compound & symmetry & case & functional & remark & result & lab value \\
\hline
trigonal AlZnSrSi$_{2}$ & P3m1 & - & DFT-PBE & - & a-axis length 4.158 Å; lattice constant c 7.545 Å; mass density 3.471 g/cc; mean distance to the closest neighbouring atom 2.658 Å; shortest interatomic distance 2.517 Å & - \\
monoclinic HfSSe & C2/m & 2D sheet, 5 monolayers & r2SCAN+D3(BJ) & - & ionization energy 6.07 eV & - \\
rhombohedral CdZn$_{3}$Mg$_{4}$Te$_{8}$ & R3m & - & PBE+D4 & - & hole conductivity effective mass (directional harmonic mean) 0.225 m₀; ΔH$_{mix}$ relative to MgCdTe$_{2}$ (R3m) and MgZnTe$_{2}$ (R3m) 1.665 meV per atom & - \\
orthorhombic NbTaHfC$_{3}$ & Imm2 & - & PET-MAD-S 1.6 (machine-learned potential) & - & arithmetic mean of the Voigt and Reuss shear moduli 168.0 GPa; Young's modulus (Voigt–Reuss–Hill average) 413.9 GPa & - \\
monoclinic AlGa$_{3}$P$_{2}$Sb$_{2}$ & Cm & - & DFT-r2SCAN & - & a-axis length 15.18 Å; b 4.091 Å; lattice constant c 7.080 Å & - \\
IrPtGeSi & Pm & Al substituting for Si (next to 2 Ge, 2 Ir and 4 Pt), 25% Al & DFT-PBE & - & density of states within about 0.4 eV of the Fermi energy 0.235 states/eV per atom & - \\
2H-vanadium disulfide & - & - & rev-vdW-DF2 & - & magnetization M 0.24 μB/atom & - \\
ThCr2Si2-type BaRh2As2 & I4/mmm & neutral N interstitial, 25-atom cell & DFT-PBEsol & - & density of states within about 0.4 eV of the Fermi energy 0.518 states/eV per atom & - \\
Al5GaSb2As4 & P3m1 & - & PET-OMAD-S (machine-learned potential) & - & arithmetic mean of the Voigt and Reuss shear moduli 32.67 GPa; Young's modulus (Voigt–Reuss–Hill average) 82.92 GPa; single-crystal elastic constant C11 106.8 GPa; single-crystal elastic constant C12 37.34 GPa; single-crystal elastic constant C13 32.22 GPa; single-crystal elastic constant C33 121.6 GPa & - \\
orthorhombic NiHfSi$_{2}$(100) surface & Pmn2$_{1}$ & 3.8 Å slab & DFT-r2SCAN & - & density of states within about 0.2 eV of the Fermi energy 0.362 states/eV per atom & - \\
cubic TiCo & Pm-3m & - & DFT-PBEsol & doubtful & density of states within about 0.2 eV of the Fermi energy 1.066 states/eV per atom; near-E$_{F}$ spin polarization 16.32 % & - \\
orthorhombic NiIrSi$_{2}$(010) surface & Pmc2$_{1}$ & 17.9 Å slab & DFT-PBE & - & surface energy per unit area 2.59 J m⁻² & - \\
triclinic Al$_{4}$GaScIn$_{2}$O$_{12}$ & P1 & - & DFT-PBEsol & doubtful: it relaxed to a cell whose proportions differ from the given one's by over 8% & effective mass of electrons 0.33 m₀ & - \\
monoclinic ReTaSi$_{4}$(100) surface & C2/m & 11.9 Å slab & DFT-PBE & - & work function φ 5.05 eV & - \\
rhombohedral alumina(11-20) surface & R-3 & 9.6 Å slab & DFT-r2SCAN & - & conduction band minimum below the vacuum level 3.26 eV & Al2O3 (amorphous): electron affinity 3 eV \\
thortveitite-type indium disilicate & - & - & PBE+D3 & - & theoretical largest eigenvalue gap in the neighborhood of the Fermi level 2.874 eV; theoretical HOMO-LUMO gap 2.874 eV & - \\
CSi3 & P3m1 & Al substituting for C (site 1 of 2), 1 in 8 & DFT-r2SCAN & - & density of states within about 0.4 eV of the Fermi energy 0.105 states/eV per atom & - \\
GeSnO4 & P21/c & (001) surface, 7.7 Å film & HSE06@PBE & - & conduction band minimum below the vacuum level 5.83 eV & - \\
orthorhombic MoTi$_{3}$N$_{2}$(010) surface & Imm2 & 6.2 Å slab & DFT-PBEsol & - & work function φ 3.59 eV & - \\
trigonal MoTiN$_{2}$(10-10) surface & P-3m1 & 9.8 Å slab & DFT-r2SCAN & doubtful: it includes the strain energy of another functional's geometry & surface energy per unit area 2.05 J m⁻² & - \\
NbWMo2S8 & P-6m2 & - & DFT-r2SCAN & - & density of states within about 0.4 eV of the Fermi energy 0.181 states/eV per atom & - \\
antimony trisulfide & - & 2D sheet & DFT-PBE & doubtful & hole conductivity effective mass (directional harmonic mean) 2.201 m₀ & - \\
InGaS3 & R32 & (10-10) surface, 3.7 Å film & DFT-PBE & - & mean distance to the closest neighbouring atom 2.385 Å; slab thickness between the outermost nuclei 2.824 Å; shortest interatomic distance 2.299 Å & - \\
InGa2As3 & Imm2 & - & r2SCAN+D3(BJ)-ATM & - & E$_{f}$ -0.41 eV/atom & - \\
monoclinic Sb$_{4}$S$_{4}$BrI$_{3}$ & Pm & V$_\text{S}^{×}$ defect (site 1 of 4), 24-site supercell & PBE+D3(BJ) & - & average nearest-neighbor outward relaxation at the defect site -0.164 Å; maximum change in position of a host atom 0.462 Å & - \\
rhombohedral MoSeTe & R3m & 2D sheet, 2 monolayers & PBE+D3(BJ) & - & mean distance to the closest neighbouring atom 2.599 Å; z$_{max}$ − z$_{min}$ of the atomic positions 10.07 Å; average interlayer spacing 6.576 Å & - \\
orthorhombic Pb$_{2}$MoZrHf$_{2}$ & Immm & - & PET-MAD-S 1.6 (machine-learned potential) & doubtful: it relaxed to a cell whose proportions differ from the given one's by over 8%; without LO-TO splitting & highest-frequency Γ mode without LO–TO splitting 223 1/cm & - \\
InSiGeNbO8 & I-4m2 & - & DFT-PBEsol & - & mass density 5.493 g/cc; mean distance to the closest neighbouring atom 1.760 Å; a-axis length 6.558 Å; lattice constant c 6.135 Å; mean interatomic distance between silicon and its 4 nearest neighbouring atoms 1.644 Å & - \\
cubic mercury telluride & F-43m & - & Stillinger-Weber (force field) & - & mean atomic volume 33.7 Å³ per atom & volume 34.01 Å³/atom (diffraction) \\
rhombohedral FeBiLaScO$_{6}$ & R3 & - & r2SCAN+rVV10 & not the ground state & maximum site-projected spin moment 3.859 μB; ΔH$_{mix}$ relative to ScBi$_{2}$FeO$_{6}$ (R3) and ScLa$_{2}$FeO$_{6}$ (R3) 6.694 meV per atom & - \\
orthorhombic PtCoSi$_{2}$ & Pmc2$_{1}$ & Mn$_\text{Co}$ defect, 1 out of 8 & DFT-r2SCAN & doubtful: it includes the strain energy of another functional's geometry & ΔE$_{sub}$ 0.66 eV & - \\
cubic In$_{4}$As$_{3}$P & P-43m & - & DFT-PBE & - & mass density 5.153 g/cc; mean distance to the closest neighbouring atom 2.632 Å; a-axis length 6.131 Å; mean interatomic distance between arsenic and its 4 nearest neighbouring atoms 2.670 Å; mean interatomic distance between phosphorus and its 4 nearest neighbouring atoms 2.609 Å & - \\